C16H24B2P2 (P-1): calculated and measured properties

Volume. Calculations give 9.27 Å³/atom with r2SCAN+rVV10, 9.298 Å³/atom with rVV10, 9.269 Å³/atom with r2SCAN+D3(BJ) and 9.02 Å³/atom with CHGNet 0.3.0+D3(BJ) (machine-learned potential). Measurements give 9.55 Å³/atom (99 K, diffraction).